With DFT-r2SCAN, we obtain for a neutral missing La atom in orthorhombic LaAuS2 (Pbcm, orthorhombic) (32-atom cell) a calculated largest eigenvalue gap in the neighborhood of the Fermi level of 1.605 eV and a calculated electronic gap between occupied and empty levels of 0.000 eV.
With DFT-PBEsol, we obtain for a (110) film of MnNi3Ga (about 8 Å thick (on the ordered crystal's own axes), with Pt for the outermost Ni) (remark: doubtful: the cells may differ in a second way, such as a distortion that only some of them made, so their differences needn't come from the stated change) a magnetization M of 0.9 Bohr magnetons per atom.
Calculations on Cr3Mo3Ge2 (R32) with DFT-PBEsol yield an electronic DOS in a window of about ±0.4 eV centered on the Fermi energy of 0.675 states/eV per atom.
With r²SCAN+SOC, we obtain for the tetragonal ScRhAu2 (100) surface (I-4m2, tetragonal) (8.1 Å film) an electronic DOS in a window of about ±0.2 eV centered on the Fermi energy of 0.398 states/eV per atom.
Calculations on double perovskite LiLa2RuO6 with DFT-r2SCAN (remark: not the ground state) yield a largest atomic spin magnetic moment of 1.744 μB. When it is measured, the ordered moment is 2.2 μB (powder, for Ru, neutron diffraction).
With DFT-r2SCAN, we obtain for substitutional H on the N site (site 3 of 3) in rhombohedral Hf6TiC4N3 (R3m, rhombohedral) (1 in 12) an electronic DOS in a window of about ±0.4 eV centered on the Fermi energy of 0.226 states/eV per atom.
With DFT-r2SCAN, we obtain for substitutional B on the N site in tetragonal Ba2IrAgN (P4/mmm, tetragonal) (1 in 6) an a-axis length of 5.812 angstrom, a unit cell dimension c of 3.828 angstrom, an average distance from the impurity site to the 2 nearest atoms of 1.975 angstrom and a ΔV_atom/V_atom of 1.698 %.
Calculations on Ti3AuH3 (Pm-3n) with vdW-DF yield an electronic DOS in a window of about ±0.4 eV centered on the Fermi energy of 0.563 states/eV per atom.
With DFT-r2SCAN, we obtain for the (100) surface of Cd4ZnS4Te (I-4m2) (6.2 Å film) (remark: doubtful: the cells may differ in a second way, such as a distortion that only some of them made, so their differences needn't come from the stated change) a γ_surf of 0.4 J/m^2.
With DFT-r2SCAN, we obtain for substitutional Zr on the Pt site in trigonal Pt2Al3 (P-3m1, trigonal) (1 in 18) an a-axis length of 4.244 angstrom, a unit cell dimension c of 5.219 angstrom, an average distance from the impurity site to the 11 nearest atoms of 2.833 angstrom and a ΔV_atom/V_atom of 2.171 %.
With r²SCAN+D3(BJ), we obtain for tetragonal Hf3Te2 (I4/mmm, tetragonal) an E_f of -0.7 eV/atom.
With vdW-DF-C09, we obtain for ScFe4Ga4Al4 (I4/mmm) an electronic DOS in a window of about ±0.4 eV centered on the Fermi energy of 0.581 states/eV per atom, a spin polarisation near the Fermi level of -23.50 % and a largest atomic spin magnetic moment of 1.331 μB.
With DFT-r2SCAN, we obtain for I substituting for S (site 2 of 7) in Ag4HgGe2S7 (Cc) (1 in 14) a calculated electronic gap between occupied and empty levels of 0.000 eV.
Calculations on substitutional Zn on the Ni site in monoclinic Hf3NiSi3 (C2/m, monoclinic) (1 in 6) with DFT-HSE06 (remark: doubtful: the average over energy may be far from the value at the Fermi level itself, and can even change the other way) yield an electronic DOS in a window of about ±0.4 eV centered on the Fermi energy of 0.316 states/eV per atom.
With sX-LDA, we obtain for an ultrathin sheet of trigonal Al2Si2P3Br3 (P31m, trigonal) (4 layers) (remark: doubtful) an ionisation energy of 6.6 eV.
Calculations on tetragonal Mg4SeSTe2 (I-4, tetragonal) with DFT (LDA) yield an E_f of -1.1 eV/atom.
With r²SCAN-L, we obtain for a neutral missing F atom (5-fold site) in orthorhombic FrTl2F7 (Cmmm, orthorhombic) (30-atom cell, from the pure elements) (remark: doubtful: it includes the strain energy of another functional's geometry) a ΔEf of 2.8 eV.
With DFT-r2SCAN, we obtain for cubic HfZrAl4 (F-43m, cubic) an a-axis length of 7.467 angstrom.
Calculations on the hexagonal HfCuZn (10-10) surface (P-62m, hexagonal) (11.7 Å film) with HSE12 (remark: doubtful: it includes the strain energy of another functional's geometry) yield a γ_surf of 2.3 J/m^2.
Calculations on the (100) surface of Eu2CN2Cl2 (C2/m) (14.2 Å film) with DFT-PBEsol yield a largest atomic spin magnetic moment of 6.759 μB.
Calculations on the rhombohedral LaYGeSe (11-20) surface (R3m, rhombohedral) (4.2 Å film) with DFT-PBEsol yield an ionisation energy of 3.5 eV.
Calculations on monoclinic In4BNP4 (Cm, monoclinic) with DFT-PBEsol yield a mean nearest-neighbour distance of In of 2.378 angstrom.
With DFT-HSE06, we obtain for Mg5RhAg (P4/mmm) an electronic DOS in a window of about ±0.4 eV centered on the Fermi energy of 0.340 states/eV per atom.
Calculations on orthorhombic V12MnAl3 (Pmmm, orthorhombic) with DFT-HSE06 yield an electronic DOS in a window of about ±0.4 eV centered on the Fermi energy of 0.817 states/eV per atom.